DFT results

formula & symmetry & system & theory & remark & result & expt. \\
\hline
KHTeOF4 & P21 & neutral F vacancy (site 3 of 4), 32-atom cell & TM & - & total magnetic moment per cell 1 μ_B; maximum spin magnetic moment on a single atom 0.374 μ_B & - \\
MgCoO3 & R-3 & (0001) surface, 9.0 Å film & WC & - & WF 6.80 eV & - \\
HfTi4NbN6 & Pm & neutral N vacancy (next to 1 Nb and 5 Ti), 24-atom cell, from the pure elements & DFT-PBEsol & - & formation energy 2.68 eV & - \\
rhombohedral PdRuF6 & R-3, #148 & iron-for-ruthenium substitution (Fe_{Ru}), 1-in-4 replacement & DFT-r2SCAN & - & maximum spin magnetic moment on a single atom 4.090 μ_B & - \\
tetragonal Na4PtO4 & I4/m, #87 & - & DFT-PBEsol & doubtful: a missing or small moment may come from starting with too little spin, or none & DOS within ~0.4 eV of E_F 0.754 states/eV per atom & - \\
Al3In2GaN2As4 & Cm & - & DFT-PBEsol & - & DOS within ~0.4 eV of E_F 0.198 states/eV per atom & - \\
orthorhombic iron monoboride & Pnma, #62 & - & WC & - & DOS within ~0.2 eV of E_F 0.791 states/eV per atom; near-E_F spin polarization -76.73 %; maximum spin magnetic moment on a single atom 1.160 μ_B & ordered moment 1.1 μB (for Fe, 4 K, magnetisation) \\
tetragonal TaCuGe2 & P4/nmm, #129 & - & DFT-r2SCAN & - & DOS within ~0.4 eV of E_F 0.248 states/eV per atom & - \\
FeSi-type PdAl & - & zinc-for-palladium substitution (Zn_{Pd}), 1-in-16 replacement & r2SCAN+rVV10 & - & DOS within ~0.4 eV of E_F 0.157 states/eV per atom & - \\
Ba8Sb4OH2 & I4/mmm & neutral H vacancy, 30-atom cell, from the pure elements & LAK & doubtful: it includes the strain energy of another functional's geometry & formation energy 1.10 eV & - \\
tetragonal MgCe2Ni2 & P4/mbm, #127 & (100) surface plane, d_slab = 3.7 Å & DFT-PBEsol & - & E_surf 1.34 J/m2 & - \\
CoPt2 & I4/mmm & (100) surface, 6.7 Å film & PBEsol+DMFT & - & highest long-lived on-site d-electron moment in the paramagnetic (PM) phase 1.822 μ_B; largest instantaneous d-shell moment m_inst 2.009 μ_B & - \\